DFT results

crystal & symmetry & functional & volume [Å³ per atom] & lab value \\
\hline
monoclinic Ba2 I6 Mn1 & P2$_{1}$/c, no. 14 & r2SCAN+U+rVV10 & 39.9 & - \\
hexagonal Cu1 Lu1 Si1 & P6$_{3}$/mmc, no. 194 & DFT-r2SCAN & 17.4 & volume = 17.33 Å³/atom (diffraction) \\